DFT results

At the PET-OMAD-S (machine-learned potential) level, CdAlBiTe (cadmium aluminum bismuth telluride) (space group No. 160) shows a G_VRH of 17.39 GPa, an E_VRH of 45.64 GPa, a c11 of 66.70 GPa, a c12 of 27.73 GPa, a c13 of 25.83 GPa and a c33 of 73.10 GPa.
At the MACE-MPA-0 (machine-learned potential) level, Hg₃ZnSTe₃ (space group No. 160) shows a formation energy from the elements of -0.2 eV atom⁻¹.
At the MACE-MPA-0 (machine-learned potential) level, Mo₂TiSi₃ (molybdenum titanium silicide) (space group No. 38) (-0.75% axial strain in the [010] direction) shows a cell volume per atom of 14 Å³/atom.
At the BEEF-vdW level, YMn₂O₆ (yttrium manganese oxide) (space group No. 162) shows a DOS near EF (about ±0.2 eV) of 0.562 states/eV per atom, a spin polarisation of the electronic states near the Fermi level of 100 % and a highest spin moment of any atom of 2.491 μB.
At the r2SCANh level, FrNa₂AsS₄ (space group No. 121) ((100) in-plane biaxial strain of +2.25%, no out-of-plane cell relaxation) shows a calculated minimum direct band gap of 3.234 eV.
According to HSE06, PbSi₄C₄Sn (space group No. 156) (at the lattice parameters of GeSi₄C₄Sn) has a calculated energy band gap of 0.0 eV.
According to PBEsol, theta-Al₂O₃ has a lowest zone-center optical phonon frequency (negative if imaginary) of 187.4 cm-1, an average lattice thermal conductivity at room temperature of 34.97 W/(m K) and a mean phonon thermal conductivity κph at room temperature, excluding phonon-isotope scattering of 35.03 W/(m K). As measured, Al2O3 (phase not stated) has a thermal conductivity of 0.4 W/(cm K) (ceramic, 99.5% Al2O3).
At the MACE-MPA-0 (machine-learned potential) level, CdGaSbSe (space group No. 160) shows a cell volume per atom of 30 Å³/atom.
According to r2SCAN, HfSnO₄ (hafnium tin oxide) (space group No. 119) (+0.8% biaxial strain parallel to (110)) has an E_strain of 0.937 meV/atom and a mean in-plane normal stress in the tension-positive convention of 1.521 GPa.
According to PBEsol, C₄Nb₇Mo (space group No. 156) has a bulk elastic modulus of 239 GPa.
According to r2SCAN, HfTi₂Cu₂NiAl₃ (space group No. 38) has a cell volume per atom of 15 Å³/atom.
According to MACE-MPA-0 (machine-learned potential), Tl₂SCl₄IBr (space group No. 107) has a cell volume per atom of 32 Å³/atom.
At the PBEsol level, Sr2Pb4Sb3As (space group Cm) shows a cell volume per atom of 33 Å³/atom.
At the PBEsol+DMFT level, BaNi2P2 (space group I4/mmm) shows a calculated energy band gap of 0.0 eV. Measurements on it find a band gap of 0 eV (a metal, no gap).
At the r2SCAN level, intermetallic Ba₄ZnCd (space group No. 65) shows a maximum distance from Ba to its first-shell neighbors of 4.224 Å.
According to r2SCAN+SOC, YTlGeI₆ (space group No. 149) has a harmonic average of the effective mass of holes over crystal directions of 1.690 m0.